Simulation summary

Crystal & Symmetry & System & Method & Result & experiment \\
\hline
HfCo2Bi & P63/mmc & - & r²SCAN+rVV10 & largest local moment 1.44 μB; μ_0M_s 0.45 T; abs(P(E$_{F}$)) 48 %; lowest energy among non-FM spin configurations, referenced to FM 63 meV per magnetic atom & - \\
Hg$_{2}$NaO$_{2}$ & P$\bar{1}$ & - & r2SCAN & shear modulus μ 15 GPa; modulus of elasticity 39 GPa & - \\
Mn3CoH & P4/mmm & - & r2SCAN & formation energy per atom -0.01 eV/atom & - \\
FeLa$_{2}$N$_{7}$SiSr$_{2}$Ti$_{3}$ & P2$_{1}$/m & - & r2SCAN & net spin moment 0.00 μ_B/atom & - \\
BCMoZr & Cmcm & - & r2SCAN & volumetric mass density 7.44 g cm⁻³; atomisation energy per atom 7.02 eV/atom; density of states at the Fermi energy 0.295 per eV per atom & - \\
Cr2ZnC & P63/mmc & - & r2SCAN & average volume per atom 11.3 A^3/atom & - \\
Ga5As3P2 & Cmc21 & - & HSE06 & theoretical band gap E$_{g}$ 1.66 eV & GaAs0.6P0.4 (alloy, F-43m): band gap 1.91 eV (300 K) \\
HfV2C & P4/nmm & - & r2SCAN & volumetric mass density 8.97 g cm⁻³; E$_{hull}$ (compound itself excluded from the hull) 58 meV per atom; atomisation energy per atom 6.32 eV/atom; density of states at the Fermi energy 0.72 per eV per atom & - \\
CrRuO5 & P-421m & - & r²SCAN+rVV10 & formation energy per atom -1.46 eV/atom & - \\
CdGaSbSe & Pmn2$_{1}$ & - & r²SCAN+rVV10 & formation energy per atom -0.45 eV/atom & - \\
N$_{4}$Zr$_{3}$ & R$\bar{3}$m & - & r2SCAN & volumetric mass density 6.35 g cm⁻³; atomisation energy per atom 6.93 eV/atom & N4Zr3 (phase not stated): density 5.9 g/cm³ \\
C$_{3}$Sr & P2$_{1}$/c & - & r²SCAN+rVV10 & formation energy per atom -0.14 eV/atom & - \\
cubic La2O3 & Ia-3 & - & HSE06 & theoretical band gap E$_{g}$ 4.92 eV & La2O3 (C-form, Ia-3): optical gap 5.6 eV (film, onset of strong absorption, UV absorption edge) \\
Ga$_{2}$Ge$_{7}$ & Pmma & - & r2SCAN & formation energy per atom 0.04 eV/atom & - \\
Ag$_{8}$F$_{32}$K$_{5}$Sc & P422 & - & r2SCAN & shear modulus μ 12 GPa; modulus of elasticity 32 GPa & - \\
Bi$_{10}$Fe$_{8}$O$_{27}$ & Cm & - & r²SCAN+U & average volume per atom 14.1 A^3/atom & - \\
Al$_{4}$As$_{5}$In & P2$_{1}$ & - & r²SCAN+rVV10 & net spin moment 0.00 μ_B/atom & - \\
wurtzite BrLi & - & - & the relaxation of a second structure type (r²SCAN) & DFT energy gap change upon transition to the B1 (rock-salt) phase 0.23 eV; change in volume ΔV/V$_{0}$ upon conversion to the B1 (rock salt) phase -17.8 % & - \\
BaMnS$_{5}$Sc$_{2}$ & Cmcm & - & r2SCAN & average volume per atom 23.8 A^3/atom & - \\
Ca$_{2}$CuIn & C2/m & - & r2SCAN & volumetric mass density 3.82 g cm⁻³; E$_{hull}$ (compound itself excluded from the hull) 58 meV per atom; atomisation energy per atom 2.93 eV/atom; density of states at the Fermi energy 0.61 per eV per atom & - \\
CoLa$_{2}$S$_{5}$Ti & Pnnm & - & r²SCAN+rVV10 & average volume per atom 20.2 A^3/atom & - \\
dehydrated dioptase (CuO$_{3}$Si) & - & double counting: following, bands: pbesol, kelvin: 600 & PBEsol+DMFT at 600 K, paramagnetic & maximum persistent local magnetic moment along one axis in the paramagnetic state (DMFT) 0.86 μB; largest DMFT instantaneous on-site magnetic moment (z component) 0.94 μB & - \\
NaSrSb & Pnma & - & r²SCAN+rVV10 & average volume per atom 31.6 A^3/atom & - \\
Cr3RuN & Pm-3m & - & r2SCAN & formation energy per atom -0.15 eV/atom & - \\